DFT results

CoFe2Se4 [Pban]
functional: r2SCAN
calculated E_gap: 0.20 eV

La2YZr2Si4 [Pc]
functional: r2SCAN
formation energy from the elements: -0.83 eV per atom

europium oxychloride [No. 166]
functional: r2SCAN+rVV10
formation energy from the elements: -2.95 eV per atom
observed: EuOCl (P4/nmm): formation enthalpy -903.4 kJ/mol (solution calorimetry in 1.000 N HCl)

Tm5CuHg2 [I4/mcm]
functional: r2SCAN
remark: 4f moments left out
maximum magnetic moment on an individual atom: 0.09 Bohr magnetons
saturation magnetisation μ_0M_s: 0.08 T
absolute value of the spin polarization at E_F: 11 %
ferromagnetic stabilization energy relative to the lowest competing magnetic order: 5 meV per magnetic atom

Na3ThCl7 [P63mc], compare: mixture
functional: RPBE
RPBE equilibrium volume: 29.65 Å3/atom
formation energy computed using the RPBE functional: -1.926 eV per atom

Ba2NiFeO6 [No. 166]
functional: r2SCAN
cell volume per atom: 12.7 Å3/atom

BaAg2SiSe4 [No. 121]
functional: HSE06
formation energy from the elements: -0.93 eV per atom

ScB4 [No. 127]
functional: r2SCAN
mass per unit volume: 3.12 g/cm³
energy above the lowest-energy combination of other phases: 24 meV/atom
E_coh: 6.29 eV per atom
DOS at the Fermi level: 0.11 per eV per atom

cerium nickel borocarbide [No. 139]
functional: r2SCAN
incompressibility: 180 GPa

Hg2BrCl [No. 107]
functional: r2SCAN+rVV10
cell volume per atom: 28.4 Å3/atom

nickel diphosphide [No. 14]
functional: r2SCAN
cell volume per atom: 14.0 Å3/atom
observed: NiP2 (C2/c): volume 14.59 Å³/atom (diffraction)

Cs2NiTe2 [No. 71]
functional: r2SCAN+rVV10
cell volume per atom: 36.1 Å3/atom

BaRuH8 [No. 63]
functional: r2SCAN
cell volume per atom: 10.8 Å3/atom

Li2PS3 [No. 162]
functional: r2SCAN
modulus of rigidity (G): 27 GPa
Young's modulus: 66 GPa

vanadium(III) fluoride [No. 167]
functional: PBE
maximum magnetic moment on an individual atom: 1.53 Bohr magnetons
saturation magnetisation μ_0M_s: 0.43 T
absolute value of the spin polarization at E_F: 100 %
ferromagnetic stabilization energy relative to the lowest competing magnetic order: 32 meV per magnetic atom

dysprosium niobate [No. 88]
functional: r2SCAN
formation energy from the elements: -3.48 eV per atom

LiFeCrOsO6 [R3]
functional: r2SCAN
calculated direct gap E_g^dir: 1.08 eV

ZrNb2B2 [P4/mbm]
functional: r2SCAN
modulus of rigidity (G): 136 GPa
Young's modulus: 333 GPa

Sr2CoO2Cl2 [No. 139]
functional: r2SCAN+rVV10
mass per unit volume: 4.58 g/cm³
energy above the lowest-energy combination of other phases: -10 meV/atom
E_coh: 4.98 eV per atom

Ag3AuP6 [No. 2]
functional: r2SCAN
cell volume per atom: 19.5 Å3/atom

Ni4SnP3 [No. 31]
functional: r2SCAN
mass per unit volume: 6.91 g/cm³
E_coh: 4.40 eV per atom
DOS at the Fermi level: 0.273 per eV per atom

PtSbI [No. 216]
functional: r2SCAN+rVV10
modulus of rigidity (G): 12 GPa
Young's modulus: 32 GPa

GdPdSn [No. 62]
functional: PBE
mass per unit volume: 9.26 g/cm³
energy above the lowest-energy combination of other phases: 13 meV/atom
E_coh: 4.43 eV per atom
DOS at the Fermi level: 0.61 per eV per atom

KPd4S8 [No. 2]
functional: r2SCAN
calculated E_gap: 0.00 eV

Fe7Co4Si5 [No. 121]
functional: r2SCAN
total magnetic moment per atom: 1.01 μ_B/atom

tetragonal spinel MgTi2O4
functional: r2SCAN
maximum magnetic moment on an individual atom: 0.66 Bohr magnetons
saturation magnetisation μ_0M_s: 0.00 T
ferromagnetic stabilization energy relative to the lowest competing magnetic order: -9.5 meV per magnetic atom

HfTa2O7 [No. 39]
functional: PBE
cell volume per atom: 10.4 Å3/atom

Mg2TaN3 [No. 44]
functional: PBE
cell volume per atom: 10.6 Å3/atom

MnNbI6 [No. 146]
functional: r2SCAN+U+rVV10
mass per unit volume: 5.14 g/cm³
energy above the lowest-energy combination of other phases: 25 meV/atom

Li3Br2Cl [P-3m1]
functional: r2SCAN
formation energy from the elements: -1.84 eV per atom

vacancy-ordered double perovskite cesium hexabromostannate
functional: a fit to the RPA's screening (on r2SCAN's bands)
range-separation parameter: 1.19 Å⁻¹

Heusler Pd2MnSn
functional: PBE
mass per unit volume: 9.68 g/cm³
energy above the lowest-energy combination of other phases: 22 meV/atom
E_coh: 4.01 eV per atom
DOS at the Fermi level: 0.44 per eV per atom